DFT-PBEsol run on Ca₃Ti₂O₇ (I4/mmm) finished: theoretical minimum direct energy gap = 2.246 eV [experiment: Ca3Ti2O7 (Cmc21): band gap = 3.94 eV (single crystal, 300 K, optical absorption)]
DFT-PBEsol run on TiSi₂C₃ (I-4m2), uniaxially strained by +0.75% along [001] finished: energy relative to the unstrained structure = 0.440 meV/atom, σ_uniaxial (tensile > 0) = 1.845 GPa
r2SCAN+D3(BJ)-ATM run on BaZrO₃ (I4/mcm), +1.5% [110]/[001] shear strain (remark: without LO-TO splitting) finished: ω_max(Γ) = 805 cm^-1 [experiment: unstrained BaZrO3 (cubic perovskite, Pm-3m): highest zone-centre phonon = 516 cm⁻¹ (single crystal, infrared reflectivity with Kramers-Kronig analysis)]
SCAN run on Hf₂Nb₂Al₃ (P6/mmm) finished: density of electronic states g(E) within roughly 0.2 eV on either side of the Fermi level = 0.726 states/eV per atom
GFN1-xTB (tight binding) run on fluorite-type NiSi₂, +3.6% (111) biaxial strain, out-of-plane dimension fixed (remark: without LO-TO splitting) finished: ω_max(Γ) = 158 cm^-1
PET-OMat-S (machine-learned potential) run on Ba2PdSe (R-3m) finished: lowest zone-centre optic mode frequency (negative when imaginary) = 63.02 cm^-1, κl,avg (300 K) = 2.396 W/(m K), κL perpendicular to c at 300 K = 2.296 W/(m K), lattice thermal conductivity parallel to c (300 K) = 2.595 W/(m K), κl,avg (300 K, no isotope scattering) = 2.429 W/(m K)
DFT-HSE06 run on InAl₃Sb₂As₂ (R3m), at the lattice parameters of InGa₃Sb₂As₂ finished: theoretical band gap Eg = 0.93 eV
DFT-r2SCAN run on BaNiZnF₆ (P312) finished: lattice constant a = 5.335 Å, cell parameter along the c axis = 5.582 Å, density = 4.531 g cm⁻³, mean nearest-neighbour (NN) spacing = 2.076 Å
PET-MAD-S 1.6 (machine-learned potential) run on Rb₂Mg₂PBi (P4mm) finished: incompressibility = 23 GPa
DFT-r2SCAN run on CaF2-type CoSi₂, under biaxial strain of +3% in the (110) plane finished: electron-phonon mass enhancement parameter λ = 0.517, average distance an electron travels between collisions at 300 K = 8.409 nm
DFT (LDA) run on Y₂CuIn (Fm-3m) finished: volume per atom = 22.4 Å³/atom
MACE-MPA-0 (machine-learned potential) run on L21 ZrPd₂Al, +3% (001) biaxial strain, out-of-plane dimension fixed (remark: without LO-TO splitting) finished: ω_max(Γ) = 202 cm^-1
DFT-HSE06 run on Ti₂PdAl₃ (R-3m) finished: lowest zone-centre optic mode frequency (negative when imaginary) = 112.3 cm^-1
DFT-PBEsol run on Li3MoO3F3 (R3), at 3 GPa finished: lowest zone-centre optic mode frequency (negative when imaginary) = 166.8 cm^-1, relative permittivity εr (electronic contribution, averaged over directions) = 3.074, directionally averaged long-wavelength refractive index = 1.753, refractive index difference ne − no = -0.143
r2SCAN+SOC run on ScTa₃Zr₂ (P-62m) finished: volume per atom = 20.5 Å³/atom
r2SCAN+D3(BJ)-ATM+SOC run on GaP₂ (Pa-3) (remark: doubtful) finished: density of electronic states g(E) within roughly 0.4 eV on either side of the Fermi level = 0.400 states/eV per atom